[r2SCAN, from the optical spectrum] Mg2AuAl3 (P63/mmc): plasma energy of the free electrons = 5.09 eV
[r2SCAN, from the optical spectrum] LiCuAl (Pnma), wavelength: 633, thickness: 10: plasma energy of the free electrons = 6.62 eV
[r2SCAN+rVV10, from the optical spectrum] NbSbS2 (P6_3/mmc): plasma energy of the free electrons = 5.21 eV
[r2SCAN, from the optical spectrum] BaIn2Ga2 (I4/mmm), wavelength: 633, thickness: 10: plasma energy of the free electrons = 4.09 eV
[PBEsol, from the optical spectrum] Na2Sr2Hg (P4/mmm), wavelength: 633, thickness: 10: plasma energy of the free electrons = 3.68 eV
[r2SCAN, from the optical spectrum] Cu3S8 (R-3): plasma energy of the free electrons = 4.17 eV
[r2SCAN+rVV10, from the optical spectrum] MgInN (P4/nmm): plasma energy of the free electrons = 4.85 eV
[PBEsol, from the optical spectrum] Li4Zn3Ge (P-4m2), wavelength: 633, thickness: 10: plasma energy of the free electrons = 5.82 eV
[r2SCAN+rVV10, from the optical spectrum] 2H-TaTe2: plasma energy of the free electrons = 2.25 eV [observed: TaTe2 (C2/m): plasma energy 2.83 eV (in the basal plane, 300 K, ab-plane reflectance)]
[r2SCAN+rVV10, from the optical spectrum] KNa2Li2Bi4 (P4/mmm): plasma energy of the free electrons = 6.69 eV
[r2SCAN, from the optical spectrum] ScPt2Al (Fm-3m): plasma energy of the free electrons = 6.45 eV
[PBEsol, from the optical spectrum] BaGe2F (P4/nmm), wavelength: 633, thickness: 10: plasma energy of the free electrons = 4.82 eV
[r2SCAN+rVV10, from the optical spectrum] Si9Sb (I-4m2): plasma energy of the free electrons = 2.89 eV
[r2SCAN, from the optical spectrum] Sr3In (Fm-3m): plasma energy of the free electrons = 2.81 eV
[r2SCAN, from the optical spectrum] Mg2Ir5BeB2 (P4/mbm): plasma energy of the free electrons = 5.31 eV
[r2SCAN, from the optical spectrum] LiZn2 (Cmcm): plasma energy of the free electrons = 7.71 eV